Simulation summary

crystal & space group & system & method & remark & result & expt. \\
\hline
ZrTi3N4 & Cmmm & (201) surface & the study of adsorption in HSE06 (starting from r2SCAN's structures) & - & hybrid-DFT (HSE06) adsorption energy for *H -0.17 eV; energy of adsorption of OH from the Heyd–Scuseria–Ernzerhof (HSE06) functional -1.647 eV; difference in adsorption energy (H minus OH) at the HSE06 level 1.47 eV & - \\
Cs$_2$Hg$_2$NiBr$_8$ & C2/m, no. 12 & - & r2SCAN+rVV10 & - & net spin moment 0.00 μB per atom & - \\
La$_{32}$SiN$_{31}$ & Pm$\bar{3}$m, no. 221 & - & r2SCAN meta-GGA & - & net spin moment 0.00 μB per atom & - \\
SmGd$_3$Al$_4$O$_{12}$ & Pm, no. 6 & neutral missing Al atom & r2SCAN meta-GGA & 4f moments left out & change in net magnetic moment per vacancy -1 μB & - \\
ordered Ga$_{0.75}$Al$_{0.25}$P & I$\bar{4}$2m, no. 121 & Zn-on-Al substitution & r2SCAN, against HSE06's band edges & - & acceptor ionization energy ΔE$_A$ from the valence band edge 0.17 eV; ionization energy of the deepest defect level, measured from the nearer band edge 0.17 eV & - \\
Tl$_4$V$_2$O$_7$ (thallium pyrovanadate) & P$\bar{3}$m1, no. 164 & - & HSE06 hybrid DFT & - & volume per atom 18.9 Å³ per atom & volume 18.17 Å³/atom (293 K, diffraction) \\
Ag16BiGa15Te8S24 & P1 & - & r2SCANh & - & volume per atom 23.8 Å³ per atom & - \\
CaCu & Pnma, no. 62 & - & r2SCAN+rVV10 & - & E$_f$ -0.08 eV per atom & - \\
AuIn$_8$As$_7$S$_{32}$ & P1, no. 1 & - & r2SCAN+rVV10 & the magnetic order is undecided & net spin moment 0.04 μB per atom & - \\
(100) B1 calcia surface & - & - & HSE06, as a correction to r2SCAN+rVV10 & - & ionization energy (HSE06) 4.98 eV; depth of the HSE06 conduction band minimum below the vacuum level -0.33 eV & CaO (Fm-3m): electron affinity 1 eV \\
MAX-phase V$_2$GaN & - & neutral missing N atom & r2SCAN meta-GGA & - & change in net magnetic moment per vacancy 0.00 μB & - \\
(10$\bar{1}$1) LaPt$_3$Ga$_2$ surface & P6/mmm, no. 191 & - & r2SCAN meta-GGA & - & electron work function 4.17 eV & - \\
Cs$_3$Ca$_2$F$_7$ & I4/mmm, no. 139 & - & r2SCAN+rVV10 & - & elastic shear modulus 20 GPa; Young's modulus of elasticity 53 GPa & - \\
(001) RbSn$_3$As$_3$ surface & Pnma, no. 62 & - & r2SCAN+rVV10 & - & ionization energy 3.15 eV & - \\
CaCdSi$_2$As$_4$ & I$\bar{4}$, no. 82 & - & r2SCAN meta-GGA & - & volume per atom 24.7 Å³ per atom & - \\
SiSe2 & P21/c & - & HSE06 hybrid DFT & - & computed E$_g$ (direct) 3.14 eV & - \\
(210) V$_3$BO$_6$ surface & Pnma, no. 62 & - & r2SCAN+U & - & ionization energy 5.05 eV & - \\
Cs$_2$CoSiO$_4$ & Cmc2$_1$, no. 36 & neutral missing O atom & r2SCAN+U & - & change in net magnetic moment per vacancy 0.00 μB & - \\
Ti$_3$InC$_2$ MAX phase & - & - & r2SCAN meta-GGA & - & E$_f$ -0.89 eV per atom & - \\
(110) ZrCu$_2$Cd surface & Fm$\bar{3}$m, no. 225 & - & r2SCAN meta-GGA & - & electron work function 4.08 eV & - \\
MnCo$_2$Al$_8$ & Cmmm, no. 65 & - & r2SCAN meta-GGA & - & bulk modulus B$_0$ 94 GPa & - \\
ScIn3S6 & I41/amd & - & r2SCAN+rVV10 & - & net spin moment 0.00 μB per atom & - \\
VMo$_7$ & P4/mmm, no. 123 & - & r2SCAN meta-GGA & - & ρ$_{calc}$ 9.78 g/cm^3; ΔE vs. competing phases 1 meV/atom; atomisation energy per atom 5.55 eV per atom; DOS at the Fermi level 0.48 per eV per atom & - \\
CaY$_7$Cr$_8$Te$_8$O$_{48}$ & P$\bar{1}$, no. 2 & - & r2SCAN+U & - & volume per atom 12.3 Å³ per atom & - \\
ArRh$_{34}$S$_{30}$ & Pm$\bar{3}$m, no. 221 & no spin & r2SCAN meta-GGA & - & volume per atom 15.4 Å³ per atom & - \\
Ho3GeSi4 & P-62c & - & r2SCAN meta-GGA & - & E$_f$ -0.71 eV per atom & - \\
MgHg2Se3 & Imm2 & - & HSE06 hybrid DFT & - & computed energy band gap 0.93 eV & - \\
α-magnesium sulphate & - & - & r2SCAN meta-GGA & with most of the surface rearranged & elongation of the crystal's equilibrium form 1.103; equilibrium morphology flatness 1.58; largest {hkl} Wulff area fraction 77 %; ⟨γ⟩_Wulff 0.54 J/m²; 5 nm particle formation energy -2.075 eV per atom; Wadell sphericity of the Wulff polyhedron 0.85 & - \\
AuAlS$_2$ & P3m1, no. 156 & - & HSE06 with spin-orbit coupling & - & computed energy band gap 2.08 eV & - \\
PbNi$_7$Ge$_{12}$O$_{32}$ & Cm, no. 8 & - & r2SCAN+U & - & ρ$_{calc}$ 6.03 g/cm^3; ΔE vs. competing phases 110 meV/atom & - \\
BaSn$_3$O$_4$ & P$\bar{6}$2c, no. 190 & - & r2SCAN, Reuss's bound at 300 K & - & Reuss bulk modulus K$_R$ at room temperature (r2SCAN) 34.5 GPa & - \\
(001) Zr$_3$Cd$_4$ surface & I4/mmm, no. 139 & - & r2SCAN+rVV10 & - & specific surface energy 1.16 J/m² & - \\